formula; space group; system; experimental value; method; remark; result
Se; P3₁21, #152; -; volume 26.10 Å³/atom (diffraction); MACE-MPA-0+D3(BJ) (machine-learned potential); doubtful: it relaxed to a cell whose proportions differ from the given one's by over 8%; volume 28.7 Å³/atom
L12 FeNi₃; -; neutral vacant Ni site (Va_Ni), Fe-rich case, periodic cell with 32 atoms; -; MACE-MPA-0 (machine-learned potential); -; formation energy 1.67 eV
TiS₂; -; P at the S position (P_S) in a sheet, 1 out of 24; -; PET-MAD-S 1.6 (machine-learned potential); -; substitution energy 2.33 eV
Mg2VBr6; P-31m; Mn substituting for Mg, 1 in 6; -; BLYP; -; "net spin moment of the cell 14 μB; largest spin moment on one atom 4.393 μB"
BiSbSeTe2; P21/m; sheet, 1 layer; -; PBE+D3; doubtful; hole mass (harmonic mean over directions) 0.768 m_e
Al2PAs; P3m1; -; -; SevenNet-0 (machine-learned potential); -; volume 22.2 Å³/atom
CaSO₄; F4̄3m, #216; (110) surface, 12.0 Å thick; -; PBEsol; -; surface energy 0.17 J/m2
SnMnSbAsO₈; Cm, #8; -; -; r2SCAN; doubtful: it includes the strain energy of another functional's geometry; formation energy -1.55 eV/atom
In3GaTeSe3; Cm; sheet, 1 layer; -; PBE+D3; -; calculated smallest direct gap 1.353 eV
Hf₂CSi; Pmn2₁, #31; (100) surface, 4.8 Å thick; -; PBE; -; work function 3.20 eV
BN; Fmm2, #42; two-dimensional structure, 2 ML; BN (cubic, F-43m): electron affinity -0.3 eV; optB88-vdW; -; electron affinity 2.01 eV
ordered Na₂S₀.₅Se₀.₅; P4/mmm, #123; (101) surface, 7.7 Å thick; -; PBE+D3(BJ); doubtful: it includes the strain energy of another functional's geometry; surface energy 0.40 J/m2
rock-salt TiC; Fm3̄m, #225; (110) surface, 9.2 Å thick; -; PBEsol; -; density of states within about 0.2 eV of the Fermi level 0.374 states/eV per atom
Hf₂ZrSr₃O₉; Cmmm, #65; -; -; RPBE; -; formation energy -3.28 eV/atom
AlAgLi₂; F4̄3m, #216; neutral vacant Li site (Va_Li) (next to 4 Ag and 4 Li), 32-atom supercell; -; PBE; -; density of states within about 0.4 eV of the Fermi level 0.333 states/eV per atom
In; R3̄m, #166; -; In (I4/mmm): volume 25.49 Å³/atom (diffraction); PBE; -; volume 27.7 Å³/atom
pyrochlore Bi2Sn2O7; Fd-3m; -; -; PBE; -; formation energy -1.48 eV/atom
SnGeSi; P3m1; -; -; r2SCAN; -; calculated band gap 0.00 eV
Al; Fm3̄m, #225; (001) surface, 8.0 Å thick; work function 4.41 eV (fcc, (001) face); MS2; -; work function 4.28 eV
PdNiGe₂; Pmn2₁, #31; (100) surface, 7.0 Å thick; -; r2SCAN; -; work function 4.59 eV
Bi2Sb2Se3Te3; Cm; -; -; r²SCAN+rVV10; doubtful: the gap is so narrow that the bands may be inverted; mean electron effective mass 0.23 m_e
ordered CdS₀.₇₅Se₀.₂₅; P3m1, #156; N at the S position (N_S) (site 3 of 3), 1 out of 12; -; AM05; doubtful: it includes the strain energy of another functional's geometry; substitution energy 3.42 eV
Al₂Ga₃InN₆; P3m1, #156; neutral vacant Ga site (Va_Ga) (site 2 of 3), relative to the pure elements, supercell of 36 atoms; -; PBE; -; formation energy 6.84 eV
ScIn2Ga3Al6P12; P1; -; -; PBE; doubtful: it includes the strain energy of another functional's geometry; formation energy -0.50 eV/atom